Simulation summary

According to DFT-r2SCAN, Li2Ba2ZrS5 (C2/m) has an average electronic part of the relative permittivity of 5.357 and a long-wavelength refractive index n∞ averaged over polarisation directions of 2.314.

At the SOGGA11 level, MgScPdSn (F-43m, #216) shows a minimum optical phonon frequency ω_min at the Γ point (imaginary modes negative) of -38.62 1/cm.

According to DFT-PBEsol, LiY2Ag (P4/mmm, #123) has a c13 of 31.78 GPa, a c33 of 65.83 GPa, a c44 of 32.03 GPa, a VRH Poisson's ratio of 0.267, a polycrystalline P-wave velocity of 3.983 km/s and a transverse sound velocity vt of the polycrystalline aggregate of 2.246 km/s.

Experiment gives unstrained Se (P3221) a highest zone-centre phonon of 237 cm⁻¹ (Raman-active A1 mode). According to r²SCAN+D3(BJ), trigonal Se (P3121) (-2% biaxial strain in the (10-10) plane) (remark: without LO-TO splitting) has a highest Γ-point phonon frequency of 238 1/cm.